Calculated properties

When FeCr2O4 (space group Fd-3m) is calculated with rSCAN (remark: doubtful: it includes the strain energy of another functional's geometry), the E_form is -2.14 eV per atom. Experiment gives it a formation enthalpy of -1444.7 kJ/mol, or -2.139 eV/atom (chromite, 298 K). When wurtzite GaN (space group P63mc) is calculated with HSE06, the calculated electronic band gap is 3.24 eV. Experiment gives GaN (P63mc) a band gap of 3.4 eV (hexagonal). We ran PBEsol on WTi2VO8 (space group C222, no. 21) and found that its lattice parameter a is 5.467 Å, its unit-cell parameter b is 9.126 Å, its cell length c is 5.470 Å, its density is 5.580 g/cc, its ⟨dNN⟩ is 1.920 Å and its minimum distance from V to its nearest neighbors is 1.971 Å. We ran PBEsol on Y2HfTiO7 (space group Cm, no. 8) and found that its density is 5.103 g/cc, its ⟨dNN⟩ is 1.945 Å, its lattice parameter a is 6.750 Å, its unit-cell parameter b is 9.383 Å, its cell length c is 5.390 Å and its conventional unit cell angle β is 100.2 deg. When Pb2ZrTiO6 (space group Pmm2) is calculated with PBEsol, the mean atomic volume is 13.6 Å³ per atom. When SnO2 (space group P3221) (at 4 GPa) is calculated with r²SCAN, the calculated smallest direct gap is 1.901 eV. Experimentally, SnO2 (P42/mnm) has a band gap of 3.5 eV (n-type electrode). We ran PBEsol on Na2MgZnAs2 (space group P-4m2, no. 115) (+2% biaxial strain in the (001) plane) and found that its strain energy Es is 3.700 meV/atom and its avg. in-plane stress (+ = tension) is 1.575 GPa. We ran PBE+D3(BJ) on W3MoSe8 (space group Pmm2, no. 25) (+3% uniaxial strain along [010]) and found that its largest W–ligand distance in the first coordination shell is 2.538 Å and its average strain perpendicular to the loading direction is -0.126 %. When HfGeO4 (space group Pmn21) (on the lattice of HfTiO4) is calculated with PBEsol, the ⟨dNN⟩ is 1.856 Å and the mean Ge-site bond distance (CN = 5) is 1.883 Å. We ran PBE+D3(BJ) on CdHgTe2 (space group R3m) and found that its mean atomic volume is 34.9 Å³ per atom. When RbFeF4 (space group P4/mmm) (+3% biaxial strain in the (001) plane, other dimensions held) is calculated with r²SCAN, the magnetic moment per atom is 0.00 μB per atom. When rutile NbO2 (space group P42/mnm) is calculated with PET-OMat-S (machine-learned potential), the frequency of the lowest Γ-point optical mode (negative values denote imaginary frequencies) is 97.42 1/cm. We ran LDA on Cr5NiTe6 (space group P-3m1, no. 164) and found that its mean atomic volume is 18.9 Å³ per atom. We ran PBE on Ta3N5 (space group Cmcm, no. 63) (-2.4% biaxial strain in the (001) plane) and found that its lattice parameter a is 3.812 Å, its unit-cell parameter b is 10.06 Å, its cell length c is 10.55 Å, its density is 10.05 g/cc, its ⟨dNN⟩ is 1.979 Å and its minimum distance from N to its nearest neighbors is 1.937 Å. Experimentally, Ta3N5 (Cmcm) has a = 3.886, b = 10.212, c = 10.262 Å (diffraction, on the paper's own axes). Experimentally, unstrained Ta3N5 (Cmcm) has a density of 9.85 g/cm³. We ran r²SCAN on L21 TiNi2In and found that its mean atomic volume is 14.0 Å³ per atom. We ran LDA on alpha-cristobalite-like CO2 (space group P41212) and found that its mean atomic volume is 7.3 Å³ per atom. Experimentally, CO2 (Pa-3) has a volume of 14.82 Å³/atom (150 K, diffraction).